Computed values

- BiSc2TaO8 (Cmmm): HSE06 hybrid DFT ε∞ 4.72, refractive index n 2.17, birefringence Δn 0.322, normal-incidence reflectance below the band gap 0.137, αel 19.6 Å³ per formula unit
- Na2CuAs (Cmcm): r2SCAN meta-GGA ε∞ 9.29, ionic contribution to the dielectric constant 5.60, refractive index n 3.05, birefringence Δn 1.064, normal-incidence reflectance below the band gap 0.256, αel 14.5 Å³ per formula unit
- SrSnOSe (Pnma): HSE06 hybrid DFT ε∞ 6.12, refractive index n 2.47, birefringence Δn 0.393, normal-incidence reflectance below the band gap 0.180, αel 14.4 Å³ per formula unit
- α-hafnium tungstate: r2SCAN meta-GGA ε∞ 3.31, ionic contribution to the dielectric constant 7.01, refractive index n 1.82, birefringence Δn 0.000, normal-incidence reflectance below the band gap 0.084, αel 20.0 Å³ per formula unit
- BaCuPS4 (I-4): r2SCAN and r2SCAN+rVV10 ε∞ 5.27, ionic contribution to the dielectric constant 6.33, refractive index n 2.30, birefringence Δn 0.192, normal-incidence reflectance below the band gap 0.155, αel 25.2 Å³ per formula unit
- Y4TiSi2O9F6 (Cmcm): r2SCAN meta-GGA ε∞ 3.13, ionic contribution to the dielectric constant 8.60, refractive index n 1.77, birefringence Δn 0.049, normal-incidence reflectance below the band gap 0.077, αel 27.6 Å³ per formula unit
- In2AsP (I-42d): r2SCAN and r2SCAN+rVV10 ε∞ 11.0, ionic contribution to the dielectric constant 2.91, refractive index n 3.32, birefringence Δn 0.004, normal-incidence reflectance below the band gap 0.288, αel 19.7 Å³ per formula unit
- CuCr4TiSe8 (F-43m): r2SCAN+U and HSE06 ε∞ 11.7, ionic contribution to the dielectric constant 4.40, refractive index n 3.42, birefringence Δn 0.000, normal-incidence reflectance below the band gap 0.300, αel 55.5 Å³ per formula unit
- nickel dinitrate (Pa-3): r2SCAN+U and HSE06 ε∞ 2.79, ionic contribution to the dielectric constant 1.98, refractive index n 1.67, birefringence Δn 0.000, normal-incidence reflectance below the band gap 0.063, αel 9.06 Å³ per formula unit
- GaAlP2 (R3m): r2SCAN meta-GGA ε∞ 8.34, ionic contribution to the dielectric constant 2.12, refractive index n 2.89, birefringence Δn 0.013, normal-incidence reflectance below the band gap 0.236, αel 13.8 Å³ per formula unit
- BaCuO2(O2) (P-1): HSE06 hybrid DFT ε∞ 4.09, refractive index n 2.02, birefringence Δn 0.587, normal-incidence reflectance below the band gap 0.114, αel 10.9 Å³ per formula unit
- barium tungsten oxide (I4_1/amd): r2SCAN meta-GGA ε∞ 2.90, ionic contribution to the dielectric constant 3.81, refractive index n 1.70, birefringence Δn 0.100, normal-incidence reflectance below the band gap 0.068, αel 10.7 Å³ per formula unit [experiment: BaWO4 (tetragonal, I41/a): refractive index 1.84 (at 1064 nm)]
- NaCrSi2O6 (C2/c): HSE06 hybrid DFT ε∞ 3.08, refractive index n 1.75, birefringence Δn 0.015, normal-incidence reflectance below the band gap 0.075, αel 10.3 Å³ per formula unit [experiment: refractive index 1.781 (at 589 nm, greatest principal value)]
- Ga(SO4)F (P-1): r2SCAN meta-GGA ε∞ 2.62, ionic contribution to the dielectric constant 3.99, refractive index n 1.62, birefringence Δn 0.056, normal-incidence reflectance below the band gap 0.056, αel 6.71 Å³ per formula unit
- Ba3Te4O11 (P-1): HSE06 hybrid DFT ε∞ 3.50, refractive index n 1.87, birefringence Δn 0.151, normal-incidence reflectance below the band gap 0.092, αel 36.5 Å³ per formula unit
- Ag3AuSe2 (I4132): r2SCAN meta-GGA ε∞ 13.0, ionic contribution to the dielectric constant 9.27, refractive index n 3.61, birefringence Δn 0.000, normal-incidence reflectance below the band gap 0.320, αel 24.1 Å³ per formula unit
- CdZn2O3 (Cc): r2SCAN meta-GGA ε∞ 5.57, ionic contribution to the dielectric constant 5.19, refractive index n 2.36, birefringence Δn 0.030, normal-incidence reflectance below the band gap 0.164, αel 11.3 Å³ per formula unit
- cubic potassium bromoplatinate: HSE06 hybrid DFT ε∞ 3.85, refractive index n 1.96, birefringence Δn 0.000, normal-incidence reflectance below the band gap 0.106, αel 31.1 Å³ per formula unit
- Ba3Si4P6 (P2_1/m): HSE06 hybrid DFT ε∞ 8.19, refractive index n 2.86, birefringence Δn 0.182, normal-incidence reflectance below the band gap 0.232, αel 53.3 Å³ per formula unit
- Sr2Cu(PO4)2 (C2/m): HSE06 hybrid DFT ε∞ 2.65, refractive index n 1.63, birefringence Δn 0.077, normal-incidence reflectance below the band gap 0.057, αel 15.7 Å³ per formula unit
- Be2SnGeAs4 (I-4): r2SCAN meta-GGA ε∞ 11.4, ionic contribution to the dielectric constant 1.48, refractive index n 3.37, birefringence Δn 0.065, normal-incidence reflectance below the band gap 0.294, αel 31.1 Å³ per formula unit
- Ba2LaGaS5 (P-1): r2SCAN and r2SCAN+rVV10 ε∞ 4.94, ionic contribution to the dielectric constant 7.15, refractive index n 2.22, birefringence Δn 0.074, normal-incidence reflectance below the band gap 0.144, αel 33.5 Å³ per formula unit
- lanthanum yttriate (Imma): r2SCAN meta-GGA (remark: has imaginary modes) ε∞ 4.25, refractive index n 2.06, birefringence Δn 0.092, normal-incidence reflectance below the band gap 0.120, αel 9.61 Å³ per formula unit, highest infrared-active longitudinal optical mode frequency 629 cm⁻¹
- Ca2GeP2 (Cmc2_1): r2SCAN meta-GGA ε∞ 11.1, ionic contribution to the dielectric constant 8.81, refractive index n 3.34, birefringence Δn 0.265, normal-incidence reflectance below the band gap 0.291, αel 20.7 Å³ per formula unit
- BaRuSbO6 (P312): r2SCAN and HSE06 ε∞ 4.15, ionic contribution to the dielectric constant 8.34, refractive index n 2.04, birefringence Δn 0.357, normal-incidence reflectance below the band gap 0.117, αel 17.0 Å³ per formula unit
- Ag2NiGaF7 (Imma): r2SCAN+U and HSE06 (remark: has imaginary modes) ε∞ 2.48, refractive index n 1.57, birefringence Δn 0.012, normal-incidence reflectance below the band gap 0.050, αel 11.3 Å³ per formula unit, highest infrared-active longitudinal optical mode frequency 585 cm⁻¹
- BiF3 (Pnma): r2SCAN meta-GGA ε∞ 3.43, ionic contribution to the dielectric constant 47.6, refractive index n 1.85, birefringence Δn 0.067, normal-incidence reflectance below the band gap 0.089, αel 5.93 Å³ per formula unit [experiment: BiF3 (cubic, Fm-3m): refractive index 1.74 (at 589 nm)]
- GeAsSe (C2/m): r2SCAN and r2SCAN+rVV10 ε∞ 10.6, ionic contribution to the dielectric constant 1.57, refractive index n 3.25, birefringence Δn 0.753, normal-incidence reflectance below the band gap 0.280, αel 13.6 Å³ per formula unit
- KInBr3 (P-3): HSE06 hybrid DFT ε∞ 3.37, refractive index n 1.84, birefringence Δn 0.082, normal-incidence reflectance below the band gap 0.087, αel 17.6 Å³ per formula unit
- rubidium thiobarbiturate (C2/m): HSE06 hybrid DFT ε∞ 2.92, refractive index n 1.71, birefringence Δn 0.353, normal-incidence reflectance below the band gap 0.068, αel 15.7 Å³ per formula unit
- Mg5Te4S (P3m1): r2SCAN and r2SCAN+rVV10 ε∞ 4.80, ionic contribution to the dielectric constant 2.64, refractive index n 2.19, birefringence Δn 0.023, normal-incidence reflectance below the band gap 0.139, αel 41.4 Å³ per formula unit
- hafnium molybdate (P-3m1): HSE06 hybrid DFT ε∞ 3.54, refractive index n 1.88, birefringence Δn 0.119, normal-incidence reflectance below the band gap 0.094, αel 18.5 Å³ per formula unit